Simulation summary

With GGA-PBE, we obtain for SrAl2ZrO6 (R32) (on the lattice of BaAl2ZrO6) a calculated bandgap of 3.4 eV. Calculations on CuPt-ordered Ga2AsSb (R3m) (+3% uniaxial strain along [0001]) with GGA-PBEsol yield an elastic strain energy of 7.480 meV per atom and a uniaxial normal stress (compression negative) of 3.142 GPa. With PET-OMat-S (machine-learned potential), we obtain for AgAu2N (P4/mmm) (+1% biaxial strain in the (001) plane, other dimensions held) a lowest Γ-point phonon frequency excluding acoustic modes (imaginary reported as negative) of 24.88 1/cm. With GGA-PBEsol, we obtain for W3Nb4 (R-3m, No. 166) an average DOS within approximately ±0.2 eV of the Fermi level of 0.974 states/eV per atom. Calculations on TiCrN2 (P-3m1, No. 164) (+1% equibiaxial strain in (0001), other strain components zero) with GGA-PBEsol yield an average DOS within approximately ±0.4 eV of the Fermi level of 0.592 states/eV per atom, a spin polarization near E_F of 31.71 %, a highest spin magnetic moment among all atomic sites of 2.394 Bohr magnetons, an elastic strain energy of 3.409 meV per atom and a mean in-plane stress σ_∥ (positive = tensile) of 6.361 GPa. With r²SCAN, we obtain for Ba2HfTiO6 (P4/mmm, No. 123) (remark: doubtful: the cells may differ in a second way, such as a distortion that only some of them made, so their differences needn't come from the stated change) a V/N of 14 Å^3/atom. With GGA-PBE, we obtain for InBN2 (R3m) an average electron effective mass of 0.15 mₑ. With MACE-MPA-0 (machine-learned potential), we obtain for Mg3Cu5O8 (Pm, No. 6) a ΔH_f of -1.4 eV atom⁻¹. Calculations on Mn3ReO6 (P-1, No. 2) with r²SCAN yield a highest spin magnetic moment among all atomic sites of 4.470 Bohr magnetons. Experimentally, Mn3ReO6 (P21/c) has an ordered moment of 4.5 μB (for Mn, the largest, on the perovskite's A sites, at 10 K, by neutron diffraction, on a powder). With PBE+D3, we obtain for InAlSe2 (Cm) (-2% uniaxial strain along [100]) a calculated lowest direct band-gap energy E_dir of 1.405 eV. Calculations on CdZn3S2Se2 (P3m1, No. 156) (ε_biax = -1.2% in the (0001) plane) with DFT-LDA yield a hole conductivity effective mass (directional harmonic mean) of 0.256 mₑ. With GGA-PBE, we obtain for RhCuAl4 (I422) an average DOS within approximately ±0.2 eV of the Fermi level of 0.399 states/eV per atom, an isotropically averaged Drude plasma energy of 6.344 eV, a bare in-plane plasma frequency ω_p,ab of 6.766 eV, a Drude plasma energy ħω_p along the c axis of 5.401 eV, a (ρλ)_avg over directions of 9.749 10⁻¹⁶ Ω m² and an in-plane ρ_0 × λ (⊥ c) of 8.828 10⁻¹⁶ Ω m². With revPBE, we obtain for Sc2Fe17C3 (R-3m, No. 166) (uniaxial strain ε = -1.2% along [0001]) an average DOS within approximately ±0.4 eV of the Fermi level of 1.042 states/eV per atom, a spin polarization near E_F of -6.18 % and a highest spin magnetic moment among all atomic sites of 2.321 Bohr magnetons. With PET-MAD-S 1.6 (machine-learned potential), we obtain for InGaAl2N4 (I-4, No. 82) (uniaxial strain ε = +1.2% along [100]) an elastic strain energy of 0.873 meV per atom and a uniaxial normal stress (compression negative) of 2.054 GPa. With GGA-PBEsol, we obtain for Mg2SnO4 (P-3m1, No. 164) a lowest Γ-point phonon frequency excluding acoustic modes (imaginary reported as negative) of -43.57 1/cm. With GGA-PBEsol, we obtain for Ca2HfMnBi4 (P-4m2, No. 115) a V/N of 27 Å^3/atom. Calculations on W4Se7Te (Cm, No. 8) (+2.4% equibiaxial strain in (100), other strain components zero) with HSE06@PBE yield a calculated lowest direct band-gap energy E_dir of 1.551 eV. With GGA-PBEsol, we obtain for KAgTe (P4/nmm, No. 129) (under uniaxial strain of +1.5% in the [100] direction, other dimensions fixed) a calculated lowest direct band-gap energy E_dir of 0.686 eV. With GGA-PBE, we obtain for Ta3GeSi5 (Cm) a V/N of 15 Å^3/atom. Calculations on Sr2TiNbO6 (P4/mmm) (at 8 GPa) with GGA-PBEsol yield an average DOS within approximately ±0.2 eV of the Fermi level of 0.186 states/eV per atom. Calculations on MgLu2O4 (I4/mmm, No. 139) (under 6 GPa pressure) with GGA-PBE (remark: doubtful) yield a lowest Γ-point phonon frequency excluding acoustic modes (imaginary reported as negative) of -166.3 1/cm. Calculations on MgZn5O6 (P3m1) (+2% biaxial strain in the (0001) plane) with GGA-PBEsol (remark: doubtful: the differences between the cells may be largely numerical noise or rounding) yield an average electron effective mass of 0.17 mₑ. Calculations on GeSb2Se2Te2 (Imm2, No. 44) with GGA-PBE yield a V/N of 31 Å^3/atom. With vdW-DF-cx, we obtain for Zn2STe (R3m, No. 160) (uniaxial strain ε = +2.25% along [0001]) an elastic strain energy of 3.272 meV per atom and a uniaxial normal stress (compression negative) of 2.094 GPa.